NaMgNdHg (F-43m), -2% uniaxial strain along [001]; DFT-r2SCAN (remark: not the ground state); magnetic moment: 1.11 μB per atom
A15 AlV₃; SCAN; magnetic moment: 0.48 μB per atom
cubic perovskite FeBaO₃, +0.5% (001) biaxial strain; DFT-r2SCAN; magnetic moment: 0.80 μB per atom; vs experiment: unstrained FeBaO3 (cubic perovskite, Pm-3m): saturation moment per atom = 0.7 μB (powder, in a saturating field, magnetisation)
rhombohedral HfFe₂PbO₆ (R32); DFT-r2SCAN (remark: not the ground state); magnetic moment: 1.00 μB per atom